Compound  Symmetry  Case  Method  Remark  Result  experiment
Bi1 Ni3 Sb1 Sn2  Cm  superlattice, 1/1 stacking  DFT-PBEsol  -  density of states within about 0.4 eV of the Fermi level 0.466 states/eV per atom  -
ordered SnS₁.₅Se₀.₅  P3m1  -  PET-MAD-S 1.6+D3(BJ) (machine-learned potential)  -  volume 23.8 Å³ per atom  -
Ge3 Se2 Sn1 Te2  R3m  superlattice, 2/2 stacking  PET-OMat-S (machine-learned potential)  -  volume 27.3 Å³ per atom  -
Fe1 Mn1 Pb4 Se4 Te2  P3m1  superlattice, 2/2 stacking  DFT-PBEsol  -  volume 26.0 Å³ per atom  -
stishovite (SiO₂)  -  -  PBE+D3(BJ)  -  theoretical band gap 4.94 eV  optical gap = 8.75 eV (single crystal, 290 K, optical absorption threshold)
Ag1 Cu1 Ni1 Sn1  Pm  superlattice, 2/2 stacking  DFT (LDA)  doubtful: it includes the strain energy of another functional's geometry  formation energy 0.01 eV per atom  -
O2 Sn1  -  2D form, double layer, interlayer rotation 180°, O–O eclipsed across the interface  HSEsol  -  ionization potential 9.60 eV  -
Bi1 Na2 S3 Sb1 Te1  Cm  superlattice, 1/1 stacking  DFT (LDA)  -  mean electron effective mass 0.20 electron masses  -
Ga2TeSe  -  sheet  LDA+SOC  doubtful  ionization potential 5.33 eV  -
In3 N1 P1 Sb1  P3m1  -  DFT-r2SCAN  -  theoretical band gap 0.00 eV  -
ordered Al₀.₅In₀.₅N  Cm  -  DFT-PBE  -  mean electron effective mass 0.16 electron masses  -
Ba2 Br1 Cl1 F2  P4mm  superlattice, 1/1 stacking  DFT-PBEsol  -  formation energy -3.28 eV per atom  -
Al1 As2 Ga2 In1 P2  Pm  superlattice, 2/2 stacking  PBEsol+D3(BJ)  -  theoretical band gap 0.64 eV  -
Pt1 Se2  -  2D form, parallel-stacked bilayer, Se on top of Pt  DFT-HSE06  -  electron affinity 4.42 eV  -
CsKSn2P2  P3m1  1 + 1 superlattice  DFT-r2SCAN  -  volume 31.7 Å³ per atom  -
Ge1 S1 Se1 Sn1  Pm  superlattice, 1/1 stacking  DFT-PBEsol  doubtful  volume 23.2 Å³ per atom  -
Al  Fm-3m  -  DFT (LDA)  -  density of states within about 0.4 eV of the Fermi level 0.398 states/eV per atom; Drude plasma energy (mean over directions) 12.63 eV; resistivity times mean free path, ρλ (mean over directions) 4.905 10⁻¹⁶ Ω m²  plasma energy = 14.98 eV, product of resistivity and mean free path = 7.6 10⁻¹⁶ Ω m² (single crystal, by Fuchs' model, residual resistivity against thickness)
Mn3 Sn2 V3  P6̄m2  -  PW91  -  net magnetic moment 0.44 μB per atom  -
SiSSe  -  sheet, two layers, parallel, Se over Se  r2SCAN+D3(BJ)  doubtful  ionization potential 6.28 eV  -
Ag1 F6 Mg2 Rb1  P4/mmm  superlattice, 2/2 stacking  PET-MAD-S 1.6+D3(BJ) (machine-learned potential)  -  volume 12.5 Å³ per atom  -
C2 Mo2 Nb1 Si2 W1  P3m1  superlattice, 2/2 stacking  DFT-r2SCAN  -  volume 12.9 Å³ per atom  -
Al1 Sb1  -  -  DFT-PBE  -  bulk modulus 49 GPa  bulk modulus = 59 GPa (polycrystal, 298 K)
Ni1 Pt1 Si2  Pmn2₁  -  DFT (LDA)  -  volume 13.2 Å³ per atom  -
MgCdZn2O4  P4/mmm  2 + 2 superlattice  DFT (LDA)  -  density 6.679 g/cm³; mean distance to the nearest neighbour 2.092 Å; lattice constant a 3.083 Å; lattice constant c 17.34 Å; mean distance from Mg to its 6 nearest neighbours 2.129 Å; mean distance from Cd to its 6 nearest neighbours 2.223 Å  -
As1 In4 P2 Sb1  P4̄m2  superlattice, 2/2 stacking  PET-MAD-S 1.6+D3(BJ) (machine-learned potential)  -  volume 28.1 Å³ per atom  -
Sb2 Se1 Te2  -  2D form, bilayer, 180° twist, Se on top of Te  r2SCAN+D3(BJ)  doubtful  ionization potential 4.47 eV  -
KLaSb  Imm2  -  MACE-MPA-0 (machine-learned potential)  -  shear modulus (Hill average) 15.64 GPa; Young's modulus (Hill average) 40.43 GPa; highest zone-centre vibration of the computed cell 160.2 cm⁻¹  -
ordered Hf₀.₅Zr₀.₅O₂  Pc  -  DFT-PBE  doubtful  hole mass (harmonic mean over directions) 2.430 m_e  -
HfTiPdZn  P4/mmm  4 + 4 superlattice  DFT-PBEsol  -  volume 16.3 Å³ per atom  -
Au2 Pd1 Pt1  P6̄m2  superlattice, 4/4 stacking  DFT-PBEsol  -  volume 15.9 Å³ per atom  -
Ga1 Te1  -  2D form  HSEsol  -  theoretical smallest direct gap 2.618 eV  -
Hf1 S6 Se2 Sn2 Zr1  P3m1  superlattice, 1/1 stacking  rev-vdW-DF2  doubtful: it includes the strain energy of another functional's geometry  formation energy -0.98 eV per atom  -